Simulation summary

Q: What does r²SCAN, against HSE06's band edges give for the point defect Neᵢ in olivine-type beryllium aluminate?
A: The defect's donor level, below the conduction-band bottom is 8.28 eV and the defect's deepest level, from the nearer band edge is 0.04 eV.

Q: What does r²SCAN+rVV10 give for trigonal zinc pyroarsenate (P3̄)?
A: The shear modulus is 50 GPa and the Young's modulus is 131 GPa.

Task: estimate the r²SCAN+rVV10 result for rhombohedral HfTe (R3̄m).
Answer: energy of formation -0.43 eV per atom

Q: What does r²SCAN+rVV10 give for GdAg14Cd6InSn6Te14Se14 (P1)?
A: The shear modulus is 11 GPa and the Young's modulus is 30 GPa.

Q: What does r²SCAN give for trigonal Ta₇V₁₂WS₃₈(0001) surface (P3) (remark: on the W side of (0001), next to W)?
A: The barrier to splitting gaseous CH4 in r2SCAN is 0.19 eV, the barrier to splitting adsorbed CH4 in r2SCAN is 0.54 eV, the transition-state energy for splitting CH4 in r2SCAN is 0.19 eV and the energy of CH4's fragments side by side in r2SCAN is -0.72 eV.

Task: estimate the r²SCAN+rVV10 result for tetragonal KCaSb (P4/nmm).
Answer: mean surface energy of the equilibrium shape 0.38 J/m², flatness of the equilibrium shape 2.03, elongation of the equilibrium shape 1, sphericity of the equilibrium shape 0.83 and formation energy of a 5 nm particle -0.842 eV per atom

Task: estimate the r²SCAN+rVV10 result for tetragonal Hg₃₂Be₆GeTcSe₄₀ (P4̄).
Answer: density 7.63 g/cm³, energy above competing phases 76 meV/atom, cohesive energy 2.36 eV/atom and states at Fermi level 0.00 per eV per atom

Task: estimate the r²SCAN+U result for hexagonal Ba₃Ni₂PtO₉ (P6₃/mmc).
Answer: density 6.91 g/cm³ and energy above competing phases 10 meV/atom

Task: estimate the r²SCAN result for pseudowollastonite-type strontium germanate (C2/c).
Answer: bulk modulus 71 GPa
Measurements on SrGeO3 (Pm-3m) find a bulk modulus of 194 GPa (powder X-ray diffraction in a diamond anvil cell).

Q: What does HSE give for tetragonal Rb₂MgCl₄ (I4/mmm)?
A: The volume is 29.4 Å³ per atom.

Task: estimate the r²SCAN result for rhombohedral Sr₃Mn₂O₈ (R3̄m).
Answer: largest atomic moment 1.44 μB, magnetisation 0.00 T and lead of parallel spins over the best other order -6 meV per magnetic atom

Q: What does r²SCAN+U+rVV10 give for orthorhombic copper selenate(011) surface (Pnma)?
A: The surface energy is 0.55 J/m².